DFT (r2SCAN) run on Zr2Mn2C3 [C2/m] finished: average volume per atom = 12.3 A^3/atom
DFT (r2SCAN) run on SnZnCo [Pnma] finished: average volume per atom = 16.7 A^3/atom
DFT (r2SCAN) run on Ni₉Hf₂Ge [P4/mmm] finished: average volume per atom = 12.1 A^3/atom
DFT (r2SCAN) run on InCuRhNi [F4̄3m] finished: average volume per atom = 13.9 A^3/atom
r2SCAN+rVV10 run on Mn(SCN)₂·4H₂O [P2₁/c] finished: average volume per atom = 12.1 A^3/atom; vs measured: volume = 13.06 Å³/atom (diffraction)
DFT (r2SCAN) run on Nb₂SmK₃O₈ [P3̄m1] finished: average volume per atom = 18.1 A^3/atom
DFT (r2SCAN) run on AgPtCa [Imma] finished: average volume per atom = 19.9 A^3/atom
r2SCAN+rVV10 run on CuC2NH2Br [P-1] finished: average volume per atom = 13.2 A^3/atom; vs measured: volume = 13.89 Å³/atom (120 K, diffraction)